Computed values

crystal & symmetry & theory & ΔH_f [eV/atom] & experiment \\
\hline
tetragonal ZnGa(CN2)N & P-421m & r²SCAN+rVV10 & -0.3 & - \\
MgSiO3 & P21 & r²SCAN & -2.9 & MgSiO3 (Pbca): formation enthalpy -1546 kJ/mol (298 K) \\
PdGa2O5 & C2/m & r²SCAN+rVV10 & -1.5 & - \\
Al2MoSe4 & P-1 & r²SCAN+rVV10 & -0.8 & - \\
orthorhombic B2O3 & Pbcn & r²SCAN & -2.5 & B2O3 (P3121): formation enthalpy -1270 kJ/mol (298 K, Kubaschewski thermochemical tables) \\
rhombohedral Nb2Cr2C3 & R-3m & r²SCAN & -0.4 & - \\
monoclinic Ga2Te & C2/m & r²SCAN+rVV10 & -0.2 & - \\
rhombohedral Rb7InGe8Te12 & R3 & r²SCAN+rVV10 & -0.5 & - \\